compound; space group; case; theory; remark; result; experiment
LiAgIn2SeS3; P1; -; MACE-MPA-0+D3(BJ) (machine-learned potential); -; "arithmetic mean of the Voigt and Reuss shear moduli 14.15 GPa; polycrystalline Young's modulus (Hill) 38.55 GPa; largest normal-mode wavenumber at the simulation cell's Brillouin-zone center 391.7 cm-1; alloy formation enthalpy from the I-4 parent compounds LiAgIn2S4 and LiAgIn2Se4 2.094 meV/atom; ν_H 0.362; longitudinal acoustic velocity (polycrystalline average) 3.815 km/s"; -
Ca3PbGa4O10; P1; -; PBEsol; -; effective mass of electrons 0.42 m0; -
Ba2Li2CoO2Se2; I4/mmm; -; PET-OMat-S (machine-learned potential); doubtful: it relaxed to a cell whose proportions differ from the given one's by over 8%; compression modulus 57 GPa; -
NiTi; P21/m; -1% uniaxial strain along [100]; HSE06; -; mean atomic volume 13.4 A^3/atom; unstrained NiTi (P21/m): volume 13.70 Å³/atom (diffraction)
SrPd2SiAs; I4mm; -; PET-OMAD-S (machine-learned potential); -; wavenumber of the lowest-lying optical phonon at the Brillouin zone centre (negative if imaginary) 90.66 cm-1; -
SnSi6C; Cm; -; r²SCAN; -; mean Si NN distance 2.146 angstrom; -
Sc6Zn2HgAl3; Cmmm; -; TM; doubtful: the cell isn't fully relaxed; mean atomic volume 19.1 A^3/atom; -
IrCu7; Fm-3m; -; HSE06; -; DOS within ~0.2 eV of E_F 0.295 states/eV per atom; -
Na2HOCl; P2_1/m; -; PBEsol; -; mean atomic volume 15.0 A^3/atom; -
SrCa2LaNi; P4/mmm; (100) biaxial strain, ε = -0.75%; PBEsol; -; mean atomic volume 34.3 A^3/atom; -
MgMn3AuSn; R3m; -; PBEsol+DMFT; not the ground state; "largest local d moment surviving at long times in the paramagnet 2.125 Bohr magnetons; highest instantaneous on-site magnetic moment of the d electrons 2.757 Bohr magnetons"; -
Zr3BC3; P4/mmm; -; HISS; -; wavenumber of the lowest-lying optical phonon at the Brillouin zone centre (negative if imaginary) 147.9 cm-1; -
Li7O2Cl3; I4/mmm; -; PET-OMat-S (machine-learned potential); -; mean atomic volume 12.8 A^3/atom; -
In5Sb3As2; C2; -; HISS; -; mean atomic volume 31.6 A^3/atom; -
CdRhNiSn; F-43m; -; HISS; -; wavenumber of the lowest-lying optical phonon at the Brillouin zone centre (negative if imaginary) 119.1 cm-1; -
MgZnTh2N4; Pmm2; -; PBEsol; -; calculated E_g 0.54 eV; -
Cu2ZnSiS2Se2; Fmm2; -; HSE06; -; "a-axis lattice constant 7.564 angstrom; b-axis lattice constant 7.696 angstrom; cell length c 10.90 angstrom; volumetric mass density 4.633 g/cc; average nearest-neighbor distance ⟨d_NN⟩ 2.257 angstrom; distance from zinc to the closest atom in its first coordination shell 2.405 angstrom"; -
CuZn2GaTe4; I-42m; (100) biaxial strain, ε = -1.6%; HSE06; -; mean atomic volume 27.9 A^3/atom; -
Mg2ZnN2; I4/mmm; -; r²SCAN; -; mean atomic volume 11.8 A^3/atom; -
GeSi5N8; F-43m; -; GW (G0W0 from r2SCAN); -; calculated minimum direct band gap 5.159 eV; -
Ir2InGa; P4/mmm; -; optPBE-vdW; -; "DOS within ~0.2 eV of E_F 0.359 states/eV per atom; average v_F 6.933 10⁵ m/s"; -
Ca2BrF3; Pn-3m; -; PBEsol; -; formation energy -3.14 eV/atom; -
Ag3Cd; Pm-3m; -; PBEsol+SOC; -; mean atomic volume 17.3 A^3/atom; -
Ga5P2AsBi2; C2; -; PET-OMat-S (machine-learned potential); -; compression modulus 51 GPa; -
TiCo4Ag3; I4/mmm; -; SOGGA; -; mean atomic volume 13.1 A^3/atom; -
BaCa; P6_3/mmc; -; PBEsol; -; formation energy 0.04 eV/atom; -
La2CrMoO8; C2; -; PBEsol; -; wavenumber of the lowest-lying optical phonon at the Brillouin zone centre (negative if imaginary) -83.88 cm-1; -
A15 Nb3Ir; -; -; OFR2; -; DOS within ~0.4 eV of E_F 0.748 states/eV per atom; -
ZnSb2; Immm; -; r²SCAN; -; formation energy 0.13 eV/atom; -
Al5As3Bi2; R3m; -; MACE-MPA-0 (machine-learned potential); -; wavenumber of the lowest-lying optical phonon at the Brillouin zone centre (negative if imaginary) 30.46 cm-1; -
Ga5As4P; Imm2; -; r²SCAN; without LO-TO splitting; highest-frequency Γ mode without LO–TO splitting 359 cm-1; -
B2 iron monosilicide; -; at 9 GPa; PET-OMAD-S (machine-learned potential); -; compression modulus 284 GPa; FeSi (Pm-3m): bulk modulus 225 GPa (powder, experimental equation of state to 67 GPa)